Calculated properties

HSE06 predicts that tetragonal B2NP in I-42d, tetragonal (-3.6% (001) biaxial strain, out-of-plane dimension fixed) has a calculated smallest direct gap of 3.737 eV. HSE06+D3 predicts that triclinic Y2Cl2I3Br in P1, triclinic has a calculated band-gap energy of 4.19 eV. r2SCAN predicts that AgAu3C4N4S4 in Pm has a frequency of the highest optical mode at Γ in the computed cell of 2199 cm^-1. TM gives MgTiO3 in Cmcm an average volume per atom of 9.7 Å3/atom. Measurements on MgTiO3 (R-3) find a volume of 10.25 Å³/atom (diffraction). LDA gives CaPtCuGe2 in I-4m2 an average volume per atom of 17.5 Å3/atom. r2SCAN predicts that monoclinic SnSiGe2 in Pm, monoclinic has a ΔEf of 0.08 eV/atom. r²SCAN+rVV10 predicts that trigonal Ru3AlNi2 in P3m1, trigonal has an average volume per atom of 12.6 Å3/atom. r2SCAN predicts that hexagonal BaCaAs2 in P-6m2, hexagonal (remark: without LO-TO splitting) has a highest phonon wavenumber at q = 0 (without LO–TO splitting) of 229 cm^-1. HSE12+SOC gives ZrNb3C2N2 in P3m1 (on the lattice of TaNb3C2N2) a calculated band-gap energy of 0.00 eV. PBEsol predicts that SrMgZnAl2 in I-4m2 has an average volume per atom of 22.6 Å3/atom. LDA predicts that trigonal nickel disulfide (NiS2) in P-3m1, trigonal (remark: doubtful: it relaxed to a cell whose proportions differ from the given one's by over 8%; without LO-TO splitting) has a highest phonon wavenumber at q = 0 (without LO–TO splitting) of 354 cm^-1. In the lab, NiS2 (Pa-3) shows a highest zone-centre phonon of 490 cm⁻¹ (Raman). r2SCAN predicts that tetragonal Ag2CuAsS4 in I-4, tetragonal (remark: without LO-TO splitting) has a highest phonon wavenumber at q = 0 (without LO–TO splitting) of 349 cm^-1. LDA predicts that solid hydrogen peroxide (HO) in P4_12_12, tetragonal (under biaxial strain of +1.6% in the (110) plane) (remark: doubtful: the cell may not be fully relaxed; without LO-TO splitting) has a highest phonon wavenumber at q = 0 (without LO–TO splitting) of 2560 cm^-1. r2SCAN predicts that tetragonal Fe2CuAl3 in P4/mmm, tetragonal (-1.5% strain applied along the [110] axis) (remark: without LO-TO splitting) has a highest phonon wavenumber at q = 0 (without LO–TO splitting) of 367 cm^-1. DD-RSH-CAM gives Ag2PbI4 in C2/m a calculated smallest direct gap of 3.768 eV. GW (G0W0@HSE06) predicts that hexagonal NaAlBiH in P6_3mc, hexagonal has a calculated band-gap energy of 1.92 eV. N12-SX gives cubic V7Rh in Im-3m, cubic a density of states within about 0.2 eV of the Fermi energy of 0.844 states/eV per atom. r2SCAN predicts that hexagonal ZrMoN2 in P-6, hexagonal has a density of states within about 0.4 eV of the Fermi energy of 0.197 states/eV per atom. LDA predicts that CoB in P63/mmc (on the lattice of PtB) has a density of states within about 0.2 eV of the Fermi energy of 0.623 states/eV per atom, an average band velocity magnitude at EF of 1.620 10⁵ m/s and a largest atomic spin magnetic moment of 0.000 μ_B. r2SCAN predicts that trigonal AgTlGeF6 in P312, trigonal (-4.5% (0001) biaxial strain, out-of-plane dimension fixed) (remark: doubtful: two programs disagree under PBEsol) has a strain energy per atom of 26.02 meV atom⁻¹. HSE06 predicts that Sr3SSe2 in P-3m1 (at 1 GPa) has a calculated smallest direct gap of 3.713 eV. PBEsol predicts that cubic SrLi3 in Pm-3m, cubic has a density ρ of 1.465 g/cm3, an avg. NN distance rNN of 3.515 Å, an average distance d_avg from Sr to the 12 nearest atoms of 3.515 Å and an average distance d_avg from Li to the 12 nearest atoms of 3.515 Å. r2SCAN gives tetragonal Ag2Pt5 in I4/mmm, tetragonal a density ρ of 17.92 g/cm3, an avg. NN distance rNN of 2.783 Å, a unit-cell edge length a of 2.799 Å, a cell parameter along the c axis of 28.17 Å and an average nearest-neighbor distance at the 12-coordinate Pt site of 2.797 Å. optB86b-vdW gives orthorhombic V2TiReS8 in Pmm2, orthorhombic (remark: doubtful: it includes the strain energy of another functional's geometry) a ΔEf of -1.06 eV/atom.